The (010) facet of RbSr$_2$TaO$_5$ (No. 71) (d$_{slab}$ = 6.2 Å) was studied in DFT (r2SCAN), where its ionization energy equals 4.87 eV.
Within HISS, a thin film exposing the (100) face of ZrS (roughly 9 Å in thickness, outermost S sites occupied by O) is found to have a density of states within about 0.2 eV of the Fermi energy of 0.420 states/eV per atom.
A neutral vacant Al site (site 1 of 2) in In$_3$GaAl$_2$As$_6$ (No. 8) (simulation box of 36 atoms) was studied in DFT (r2SCAN) (remark: doubtful: the moment doesn't fit the electron count, so bands are partly filled on this k-mesh), where its net μ$_{spin}$ per cell equals 1.555 μB and its max. atomic spin moment m$_s$ equals 0.301 μB.
Ga$_7$N$_3$SbAs$_3$ (No. 146) was studied in DFT (r2SCAN), where its average volume per atom equals 17.7 Å³/atom.
Within hybrid DFT (HSE06), the (11-20) facet of Mg$_3$TiRh$_4$ (No. 166) (d$_{slab}$ = 10.9 Å) is found to have a density of states within about 0.2 eV of the Fermi energy of 0.317 states/eV per atom.
The (110) facet of orthorhombic WP (d$_{slab}$ = 4.2 Å) was studied in DFT (r2SCAN), where its calculated band gap E$_g$ equals 0.00 eV. Experimentally, bulk WP (Pnma) has a band gap of 0 eV (a metal, no gap).
A thin film exposing the (110) face of LaCu$_2$ (roughly 13 angstroms thick) was studied in hybrid DFT (HSE06), where its work function Φ equals 3.06 eV.
Within DFT (r2SCAN), Mg at the Si position in Hf$_2$Si (No. 140) (site fraction 1/8) is found to have a density of states within about 0.4 eV of the Fermi energy of 0.515 states/eV per atom.
Ni at the Al position in Y$_3$ZnAl$_2$ (No. 123) (site fraction 1/8) was studied in DFT (r2SCAN), where its density of states within about 0.4 eV of the Fermi energy equals 0.590 states/eV per atom.
BeMgGe2N4 (Ama2) was studied in PBE0, where its calculated band gap E$_g$ equals 3.88 eV.
Fr$_2$MgF$_4$ (No. 139) was studied in PET-MAD-S 1.6 (machine-learned potential), where its average volume per atom equals 20.6 Å³/atom.
Within DFT (PBEsol), a thin film exposing the (100) face of ThPd$_2$Ge$_2$ (roughly 8 Å in thickness, outermost Ge sites occupied by Sn) is found to have a work function Φ of 4.24 eV.